Task: estimate the HSE06 hybrid DFT result for monoclinic Al3BBe2O8 [P21/m].
Answer: theoretical bandgap 8.60 eV

Q: What does HSEsol give for cubic CaCs6Sn8 [Pa-3]?
A: The theoretical bandgap is 2.10 eV.

Q: What does r²SCAN0 give for monoclinic B2O3 [Cc]?
A: The theoretical bandgap is 11.27 eV.
As measured, B2O3 (α, hexagonal, P3121) has a band gap of 9.0 eV.

Task: estimate the HSE06 hybrid DFT result for monoclinic AsMn2O5 [C2/c].
Answer: theoretical bandgap 2.02 eV

Q: What does HSE06 hybrid DFT give for triclinic NiO6Sc3 [P-1]?
A: The theoretical bandgap is 2.25 eV.

Q: What does r²SCAN+rVV10 give for In2Hf2(Se2)(P2Se6)Se4 [P-1]?
A: The theoretical bandgap is 1.01 eV.

Q: What does HSE06 hybrid DFT give for tetragonal BrCrTe [I41md]?
A: The theoretical bandgap is 1.05 eV.

Task: estimate the r²SCAN+rVV10 result for orthorhombic S5SbSc2 [Imm2].
Answer: theoretical bandgap 1.60 eV

Task: estimate the r²SCAN+rVV10 result for triclinic La2O5Sn2 [P-1].
Answer: theoretical bandgap 2.19 eV

Q: What does r²SCAN+rVV10 give for rhombohedral HfInS5Sc [R3m]?
A: The theoretical bandgap is 1.51 eV.

Q: What does r²SCANh give for orthorhombic I2O5W2 [Fmm2]?
A: The theoretical bandgap is 1.31 eV.

Q: What does HSE06 hybrid DFT give for triclinic Al3Mg3N5 [P1]?
A: The theoretical bandgap is 3.63 eV.

Task: estimate the r2SCAN meta-GGA result for monoclinic Ge2Mo3 [C2/m].
Answer: theoretical bandgap 0.00 eV

Task: estimate the r2SCAN meta-GGA result for cubic As8CdGa6Ge [F-43m].
Answer: theoretical bandgap 0.00 eV

Q: What does r2SCAN meta-GGA give for tetragonal CCrTi3 [P-4m2]?
A: The theoretical bandgap is 0.00 eV.

Task: estimate the r²SCAN+rVV10 result for monoclinic HfLaO5Sb [P2/m].
Answer: theoretical bandgap 3.02 eV

Task: estimate the r²SCAN+rVV10 result for monoclinic Bi5Ge2 [C2/m].
Answer: theoretical bandgap 0.00 eV

Q: What does r2SCAN meta-GGA give for rhombohedral B2MoO6Sc [R-3]?
A: The theoretical bandgap is 2.26 eV.

Task: estimate the DD-r²SCANH with spin-orbit coupling result for ilmenite-type O3SnTi.
Answer: theoretical bandgap 2.67 eV
Measurements on it find a band gap of 1.82 eV (powder, diffuse reflectance).

Q: What does HSE06 hybrid DFT give for rhombohedral Hf6O16PbSr2 [R-3]?
A: The theoretical bandgap is 4.71 eV.

Task: estimate the r2SCAN meta-GGA result for Ta3Te [P21/m].
Answer: theoretical bandgap 0.00 eV

Q: What does r²SCAN+U give for NiZr2O5 [P21/c]?
A: The theoretical bandgap is 3.53 eV.

Q: What does r2SCAN meta-GGA give for SrAg5Bi3 [Pnma]?
A: The theoretical bandgap is 0.00 eV.

Q: What does r²SCANh give for cubic Al6MgP4Te4 [F-43m]?
A: The theoretical bandgap is 2.24 eV.

Task: estimate the r2SCAN meta-GGA result for tetragonal GaLiTe2 [P41212].
Answer: theoretical bandgap 1.72 eV
When GaLiTe2 (chalcopyrite, I-42d) is measured, the band gap is 2.31 eV.

Q: What does r2SCAN meta-GGA give for monoclinic Lu2O5Ti [P21/c] (spin-restricted)?
A: The theoretical bandgap is 2.97 eV.

Q: What does HSE06 hybrid DFT give for orthorhombic Ba2Fe3O7 [Cmc21]?
A: The theoretical bandgap is 2.58 eV.

Q: What does r2SCAN meta-GGA give for orthorhombic InN5SiZr2 [Pbcn]?
A: The theoretical bandgap is 1.78 eV.

Q: What does r²SCAN+rVV10 give for ZrS2 [P21/m] (no spin)?
A: The theoretical bandgap is 1.27 eV.
When ZrS2 (phase not stated) is measured, the band gap is 1.68 eV (single crystal, 298 K, indirect, E perpendicular to c, optical transmission).

Task: estimate the DFT (PBEsol) result for orthorhombic Co2LuTl [Pmma].
Answer: theoretical bandgap 0.00 eV

Task: estimate the HSE06 hybrid DFT result for Li2RuNbO6 [Pc].
Answer: theoretical bandgap 1.79 eV

Q: What does r2SCAN meta-GGA give for monoclinic Al3CeFeSi [P21/m]?
A: The theoretical bandgap is 0.00 eV.